* In3PAs2 (#156), +1.5% biaxial strain parallel to (0001): RPBE (remark: doubtful: the gap is so narrow that the bands may be crossed or inverted) calculated smallest valence-to-conduction band gap at the same k-point 0.043 eV [experimental value: unstrained In3PAs2 (alloy, F-43m): band gap = 0.7 eV (0 K, transmission edge and photoluminescence)]
* AlSb (F-43m), on the lattice of GaSb: PBEsol calculated smallest valence-to-conduction band gap at the same k-point 1.657 eV [experimental value: unstrained AlSb (F-43m): smallest direct gap = 2.15 eV]
* SiHfO4 (#65): PBE0 calculated smallest valence-to-conduction band gap at the same k-point 4.266 eV
* rhombohedral FeF3 (R-3c), +2.25% shear strain between [11-20] and [1-100]: PBEsol calculated smallest valence-to-conduction band gap at the same k-point 1.601 eV
* BiSrS2F (#129): rev-vdW-DF2 (remark: doubtful: the k-points may have missed a band edge, or a crossing of bands) calculated smallest valence-to-conduction band gap at the same k-point 0.854 eV [experimental value: optical gap = 1.07 eV (at an unstated temperature, by optical absorption, on a powder)]
* ordered AlP0.5As0.25Sb0.25 (#8), uniaxial [010] strain of -3%: PBE0@PBE calculated smallest valence-to-conduction band gap at the same k-point 1.878 eV
* gamma-Si3N4 (Fd-3m), +1.6% biaxial strain in the (001) plane: PBEsol calculated smallest valence-to-conduction band gap at the same k-point 3.021 eV [experimental value: unstrained Si3N4 (Fd-3m): band gap = 4.85 eV (powder, soft X-ray emission and absorption)]
* Al4N3Cl3, sheet, on the lattice of Ga4N3Cl3: PBE calculated smallest valence-to-conduction band gap at the same k-point 2.927 eV
* InAlGaN3 (#156): GW (G0W0 from PBE) calculated smallest valence-to-conduction band gap at the same k-point 2.932 eV
* GaAlAs2 (P-4m2): GW (G0W0 from PBE) calculated smallest valence-to-conduction band gap at the same k-point 1.791 eV
* ordered AlAs0.5Sb0.5 (#160), +1% biaxial strain parallel to (11-20): HSE06@PBE calculated smallest valence-to-conduction band gap at the same k-point 0.832 eV
* LiNbO3 (Amm2): PBE0 calculated smallest valence-to-conduction band gap at the same k-point 5.512 eV [experimental value: LiNbO3 (R3c): smallest direct gap = 3.8 eV (single crystal, optical absorption)]
* Ba2OTe (#166): PBE calculated smallest valence-to-conduction band gap at the same k-point 1.552 eV [experimental value: Ba2OTe (P4/nmm): optical gap = 2.93 eV (for light polarised perpendicular to c, at an unstated temperature, by optical absorption, on a thin flake of a single crystal)]
* ordered Sc0.6Al0.4N (#166), -3% biaxial strain parallel to (0001): PBEsol calculated smallest valence-to-conduction band gap at the same k-point 1.165 eV
* cubic cesium lead bromide (#221): PBE calculated smallest valence-to-conduction band gap at the same k-point 1.716 eV
* K2SbNbO6 (#123): HSE06@PBE calculated smallest valence-to-conduction band gap at the same k-point 2.942 eV
* ordered Sn0.2Si0.8C (#156): GW (G0W0 from PBE) calculated smallest valence-to-conduction band gap at the same k-point 3.246 eV
* KSrCl3 (P4/mbm): HSE06@PBE calculated smallest valence-to-conduction band gap at the same k-point 6.000 eV
* TaScSr2O6 (#15), +0.5% biaxial strain parallel to (001): r²SCAN+D3(BJ) calculated smallest valence-to-conduction band gap at the same k-point 4.025 eV
* CsP4F13 (#82), uniaxial [001] strain of -0.75%: HSE06@PBE calculated smallest valence-to-conduction band gap at the same k-point 6.374 eV
* Ga2AlAs3 (P3m1), -2.25% biaxial strain in the (0001) plane, other dimensions held: rSCAN calculated smallest valence-to-conduction band gap at the same k-point 1.536 eV
* ordered Ge0.5Si0.5O2 (#69): PBEsol calculated smallest valence-to-conduction band gap at the same k-point 4.046 eV
* CuNaSe (#129): LAK calculated smallest valence-to-conduction band gap at the same k-point 0.870 eV
* ordered Ga0.5Al0.5N (#156), at the lattice parameters of InAlN2: rSCAN calculated smallest valence-to-conduction band gap at the same k-point 2.186 eV